DFT results

Si: the Si(001) surface with 1 C, 2 Cl and 1 Si added, structure c1d6f5 | Our DFT code (PBEsol) | energy from the start: -0.68 eV
CaHfPd2(110) surface (P4/mmm) | DFT (r2SCAN) | work function: 3.3 eV
Na3ScBr6 (R3) | r2SCAN+rVV10 | density: 3.48 g/cm³ | energy above competing phases: 18 meV/atom | cohesive energy: 3.49 eV/atom
InIO5 (C2/m) | HSE06+D3 | magnetic moment: 0.0 μB/atom
Bi2SiO5 (Cmc21) | DFT (r2SCAN) | volume: 14 Å³/atom
YBi3(AsO4)4 (P-4) | DFT (r2SCAN) | electronic permittivity by r2SCAN: 4.64
UO2(SeO3) (P21/m), (100) surface | r2SCAN+rVV10 | semilocal ionisation energy: 7.28 eV | semilocal electron affinity: 4.88 eV
GaSe, doped with 10^18 cm⁻³ Zn, grown at 900 °C with anion share 1 | Our DFT code (r2SCAN) | log10 of the holes per cm³: 17.29 | log10 of the compensating charge per cm³: 14.31 | log10 of the solubility per cm³: 18.46 | supersaturation: -0.176 eV
CuAu-ordered copper aluminum disulfide | DFT (r2SCAN) | volume: 18 Å³/atom [experiment: CuAlS2 (I-42d): volume 18.57 Å³/atom (diffraction)]
gamma-germanium selenide (P6_3mc) | r2SCAN+rVV10 | formation energy: -0.2 eV/atom [experiment: GeSe (Pnma): formation enthalpy -50.3 kJ/mol, or -0.261 eV/atom (298.15 K, fluorine combustion calorimetry)]
α-Sr3(PO4)2 (R-3m) | r2SCAN+U, at the ground state's structure | estimated depth of Eu²⁺'s 5d level below the conduction band: 1.15 eV
KIrP (P4/nmm) | r2SCAN+rVV10 | formation energy: -0.6 eV/atom
Zr6Ir7Ga16 (Fm-3m) | DFT (r2SCAN) | magnetic moment: 0.0 μB/atom
SnS, doped with 10^17.5 cm⁻³ Li, grown at 400 °C with anion share 0.5 | VASP (PBEsol) | log10 of the holes per cm³: 18.06 | acceptor level: 0.00139 eV | log10 of the compensating charge per cm³: 12.57 | log10 of the solubility per cm³: 19.56 | supersaturation: -0.359 eV
CaPd2Si2(001) surface (I4/mmm) | DFT (r2SCAN) | surface energy: 1.3 J/m2
NC–Si–Si–CH3 dimers | VASP (PBE, initial state) | N 1s shift: -0.41 eV | Si 2p shift of the right atom: -0.03 eV
Li3(SO4)I (P6_3mc) | DFT (r2SCAN) | density: 3.13 g/cm³ | energy above competing phases: 62 meV/atom | cohesive energy: 4.09 eV/atom
BaZn2Cl6 (P-31m) | r2SCAN+rVV10 | calculated band gap: 5.0 eV
Pd2CdPb (Fm-3m) | DFT (r2SCAN) | formation energy: -0.3 eV/atom
CuNbMoS4 (Pm), face: (0 0 1) | a learned potential, on slabs that it relaxed and DFT didn't | mean surface energy of the equilibrium shape, from slabs that a learned potential relaxed and DFT didn't: 1.08 J/m² | share of the equilibrium shape on its main form of face, from slabs that a learned potential relaxed and DFT didn't: 34 % | flatness of the equilibrium shape, from slabs that a learned potential relaxed and DFT didn't: 1.94 | elongation of the equilibrium shape, from slabs that a learned potential relaxed and DFT didn't: 1 | sphericity of the equilibrium shape, from slabs that a learned potential relaxed and DFT didn't: 0.87 | share of the equilibrium shape on {001}, from slabs that a learned potential relaxed and DFT didn't: 34 %
VCuGa2 (P4/mmm) | DFT (r2SCAN) | formation energy: -0.2 eV/atom
MoS2–WS2 mixed crystal with 45% WS2 and Nb impurities at a density of 10^20.43 cm⁻³ (growth conditions: 900 °C, anion share 0.8) | VASP (PBEsol) | log10 of the holes per cm³: 20.43 | log10 of the solubility per cm³: 20.83 | supersaturation: -0.267 eV
rutile chromium dioxide (P4_2/mnm) | r2SCAN+U | density: 4.90 g/cm³ | energy above competing phases: -36 meV/atom | states at Fermi level: 0.14 per eV per atom [experiment: density 4.89 g/cm³ (rutile, X-ray density)]
LaAcAl4 (P6/mmm) | DFT (r2SCAN) | calculated band gap: 0.0 eV